Simulation summary

formula; space group; case; experiment; theory; remark; result
tetragonal Ga2SbSe4; I4/m; -; -; DFT-r2SCAN; without LO-TO splitting; top optical phonon 281 cm-1
CoPt2Ni; P2/m; +1.2% biaxial strain in the (001) plane; -; DFT-PBEsol; without LO-TO splitting; top optical phonon 246 cm-1
hexagonal NbSnS2Se2; P-6m2; -; -; BEEF-vdW; -; energy of formation -0.49 eV/atom
orthorhombic MgSiN2; Pna21; -2.4% uniaxial strain along [100]; -; DFT-r2SCAN; -; "energy relative to the unstrained cell 4.900 meV/atom; uniaxial stress, positive in tension -6.057 GPa"
rhombohedral AlBP2; R3m; -; -; DFT-HSE06; -; calculated smallest direct gap 2.410 eV
orthorhombic W2Mo2Ru3Pt; Cmm2; -; -; PET-OMat-S (machine-learned potential); -; volume 15.0 Å³/atom
cubic Ta3Mo; Fm-3m; -; -; DFT-r2SCAN; -; "density of states within about 0.2 eV of the Fermi level 1.039 states/eV per atom; mean Fermi velocity 6.157 10⁵ m/s; Drude plasma energy (mean over directions) 8.367 eV; resistivity times mean free path, ρλ (mean over directions) 4.987 10⁻¹⁶ Ω m²"
rhombohedral ScRhZnCd3; R3m; -; -; DFT-PBEsol; doubtful: the cell and its end members may not have kept one structure; energy of mixing from ScRhZn4 and ScRhCd4 in the F-43m structure 30.83 meV/atom
monoclinic MgCd2BeSe4; Pm; on the lattice of MgCd2BeS4; -; DD-RSH-CAM; -; calculated smallest direct gap 3.182 eV
SnHg4Se4Te; I-4m2; -; -; DFT-r2SCAN; -; "density 7.004 g/cm³; mean distance to the nearest neighbour 2.728 Å; lattice constant a 4.491 Å; lattice constant c 32.08 Å; mean distance from the Sn site to its 4 nearest neighbours 2.902 Å"
hexagonal ScGa2; P6/mmm; -; -; HSE03; -; lowest optical phonon at the zone centre (negative if imaginary) 66.82 cm⁻¹
InGaAl2Sb4; C2/m; -; -; OFR2; -; density of states within about 0.4 eV of the Fermi level 0.526 states/eV per atom
Mg2Cd3Se5; R-3m; -; -; DD-r2SCANH; -; calculated smallest direct gap 1.583 eV
monoclinic YBS3; C2/m; +2.25% biaxial strain in the (001) plane, other dimensions held; -; DFT-PBEsol; -; "energy relative to the unstrained cell 10.40 meV/atom; mean in-plane stress, positive in tension 4.039 GPa"
tetragonal TiPtAg; I4mm; -; -; MACE-MPA-0 (machine-learned potential); without LO-TO splitting; top optical phonon 225 cm-1
Ag3TaSSe3; R3m; -; -; DFT-HSE06; -; calculated band gap 2.47 eV
orthorhombic Au3Ag; Pmm2; -; -; DFT-HSE06; -; volume 17.6 Å³/atom
Zn6S3Se2Te; P3m1; -; -; r2SCAN+rVV10; -; volume 21.8 Å³/atom
TaNbGaB; Cm; -; -; DFT-PBEsol; -; energy of formation -0.49 eV/atom
rhombohedral NaRhF6; R-3; -1.6% biaxial strain in the (0001) plane; -; r2SCAN+D3(BJ); -; net moment 0.25 μB/atom
orthorhombic SrO2; Immm; -2% uniaxial strain along [100]; -; DD-r2SCANH; -; calculated band gap 5.89 eV
trigonal In3AlN3P; P3m1; -; -; DFT-PBEsol; doubtful; "resistivity from phonons at 300 K (in the basal plane) 63.57 μΩ cm; resistivity from phonons at 300 K (along c) 95.78 μΩ cm; electron-phonon coupling constant λ 0.343; electrons' mean free path at 300 K 11.54 nm"
3R-CuGaO2; -; -; volume = 11.32 Å³/atom (diffraction); r2SCAN+D3(BJ)-ATM; -; volume 10.8 Å³/atom
hexagonal WNiGa; P-62m; -; -; SCAN; doubtful: it includes the strain energy of another functional's geometry; energy of formation 0.12 eV/atom